Calculated properties

Formula; Space group; Method; Theoretical band gap [eV]; lab value
TiSc3O6; P-1; r2SCAN+U; 1.35; -
Zn2CrN3; Cmc21; r²SCAN; 0.00; -
RhPdF6; R-3; r²SCAN; 0.19; -
AlGaO3; Pna21; r²SCAN; 4.17; AlGaO3 (alloy, R-3c): band gap = 6.45 eV (film, XPS energy-loss onset)
CuNaAs2Se4; Fmm2; r²SCAN; 0.00; -
AgLa3O6; P2/m; r²SCAN; 1.42; -
Ca2Co2B2P4O16(OH)2·4H2O; P-1; r2SCAN+U; 3.89; -
V2Sc4O9; P-3c1; r2SCAN+U; 1.48; -
VMgF4; Cmmm; r2SCAN+U; 3.01; -
AlGeTe3; P-31m; r2SCAN+rVV10; 1.36; -
Mo3Te4Se2; P-6m2; r2SCAN+rVV10; 0.41; -
strontium zirconium selenide; Pnma; r2SCAN+rVV10; 0.39; -